Simulation summary

tungsten trioxide (space group P-42_1m), -2.25% biaxial strain in the (100) plane
functional: rVV10
volume: 14 Å³/atom
experimental value: unstrained WO3 (P21/c): volume = 13.22 Å³/atom (diffraction)

BeZn3O4 (space group I-42m), at 5 GPa
functional: PBEsol
volume: 10 Å³/atom

ordered Mo0.5W0.5S3 (space group P4cc)
functional: r²SCAN+D3(BJ)
volume: 24 Å³/atom

ZrAuBr6 (space group P-1)
functional: HSE06+D3(BJ)
volume: 28 Å³/atom

WZ indium arsenide, -0.8% uniaxial strain along [0001]
functional: PET-MAD-S 1.6+D3(BJ) (machine-learned potential)
volume: 28 Å³/atom
experimental value: unstrained InAs (F-43m): volume = 27.79 Å³/atom (diffraction)

InAuI2 (space group C2/m), -0.5% uniaxial strain along [100]
functional: HSE06
volume: 42 Å³/atom

Y3LuB4 (space group Cm), -1.6% biaxial strain in the (001) plane
functional: MACE-MPA-0 (machine-learned potential)
volume: 18 Å³/atom

B33 ZrNi
functional: PBEsol
volume: 16 Å³/atom
experimental value: volume = 16.65 Å³/atom (diffraction)

Ga2S2Te (space group Cc)
functional: HSE06
volume: 26 Å³/atom

Ge5S2Se2Te (space group R3m)
functional: LDA
remark: doubtful: it relaxed to a cell whose proportions differ from the given one's by over 8%
volume: 21 Å³/atom

Mg2Zn3Se3TeS (space group Cm)
functional: PBEsol
volume: 24 Å³/atom

Zr3C (space group Immm)
functional: r2SCAN
volume: 19 Å³/atom

BeMgZn2Te4 (space group P-42m)
functional: PBEsol
volume: 28 Å³/atom

Sc3Au2Rh (space group P4/mmm)
functional: r2SCAN
volume: 18 Å³/atom

Pd (space group Fm-3m)
functional: optB88-vdW
volume: 15 Å³/atom
experimental value: volume = 14.75 Å³/atom (diffraction)

Ca3CdRu2Zn6 (space group R3m)
functional: PBEsol
volume: 17 Å³/atom